First-principles data

D03 Fe$_{3}$Si was studied in LDA, where its density of states within about 0.4 eV of the Fermi energy equals 1.038 states/eV per atom, its spin polarization near the Fermi level equals 26.80 % and its maximum site-projected spin moment equals 2.338 μ_B. In experiments on it, the ordered moment is 1.2 μB (for Fe).
Within r²SCAN, the (110) surface of V2WFe in Fm-3m (6.2 Å film) (remark: doubtful) is found to have a density of states within about 0.2 eV of the Fermi energy of 0.759 states/eV per atom, a spin polarization near the Fermi level of -22.01 % and a maximum site-projected spin moment of 2.737 μ_B.
Within r²SCAN, trigonal Al$_{2}$Nb$_{4}$CN in No. 164 is found to have an a-axis length of 3.044 Å and a c-axis lattice parameter of 14.19 Å.
the (11$\bar{2}$0) trigonal NiCoFeMn surface in No. 156 (3.7 Å film) was studied in PBEsol (remark: doubtful: the cells may differ in a second way, such as a distortion that only some of them made, so their differences needn't come from the stated change), where its density of states within about 0.2 eV of the Fermi energy equals 1.067 states/eV per atom, its spin polarization near the Fermi level equals -59.06 % and its maximum site-projected spin moment equals 3.821 μ_B.
Within HSE06, the (001) surface of Co2Ge in P4/nmm (5.8 Å film) is found to have a calculated E$_{g}$ of 0.00 eV. As measured, bulk Co2Ge (hexagonal, P63/mmc) has a band gap of 0 eV (metallic, no gap).
Within PBEsol, a thin (110)-oriented layer of CoMo$_{4}$Ta$_{5}$ (about 9 Å thick, with Ru for the outermost Co) is found to have an avg. NN distance r$_{NN}$ of 2.663 Å, a vertical height h between the lowest and highest atoms of 6.761 Å and a substituent–host nearest-neighbor distance in the film of 2.535 Å.
Within r²SCAN, Ti6Co7Al16 in Fm-3m is found to have a density of states within about 0.4 eV of the Fermi energy of 0.718 states/eV per atom.
Within mBEEF, a neutral Si-on-Ge antisite (site 6 of 8) in SnSiGe2 in P1 (32-atom cell, from the pure elements) (remark: doubtful: it includes the strain energy of another functional's geometry) is found to have a formation enthalpy of 0.11 eV.
Zn substituting for Al (4-fold site) in Y2Cu4GaAl3 in C222 (1 in 9) was studied in r²SCAN, where its a-axis length equals 5.807 Å, its b-axis lattice constant equals 5.851 Å, its c-axis lattice parameter equals 9.997 Å, its average distance from the dopant site to its 4 nearest neighbors equals 2.450 Å and its lattice volume change on a per-atom basis equals -0.137 %.
Within HSE06, the (010) monoclinic Sr$_{5}$N$_{2}$S$_{2}$ surface in No. 12 (9.7 Å film) is found to have a valence band maximum below the vacuum level of 3.45 eV.
Within LDA, the (0001) rhombohedral Cu$_{2}$Ni$_{2}$Ru surface in No. 166 (10.2 Å film) (remark: doubtful: it includes the strain energy of another functional's geometry) is found to have a surface energy per unit area of 1.74 J/m².
Within AM05, monoclinic Ga$_{2}$Rh$_{3}$Mn in No. 10 is found to have a magnetic moment of 0.74 μB/atom.
the (110) cubic AgLuCs$_{2}$F$_{6}$ surface in No. 225 (6.4 Å film) was studied in SevenNet-0 (machine-learned potential), where its surface energy per unit area equals 0.26 J/m².
the (010) monoclinic PdPtSi$_{2}$ surface in No. 11 (5.3 Å film) was studied in LDA, where its work function equals 4.82 eV.
A thin (110)-oriented layer of ZnPdMg$_{3}$ (about 9 Å thick (on the ordered crystal's own axes)) was studied in r²SCAN, where its density of states within about 0.2 eV of the Fermi energy equals 0.387 states/eV per atom.
Within HISS, HP-SnPdLa is found to have a calculated E$_{g}$ of 0.00 eV.